{"compound": "GaAgCuBO4", "space_group": "I-4", "method": "r2SCAN+D4", "volume [Å³/atom]": 10.3}
{"compound": "AlFeF5", "space_group": "Immm", "expt.": "volume 11.71 Å³/atom (diffraction)", "method": "r2SCAN", "volume [Å³/atom]": 11.7}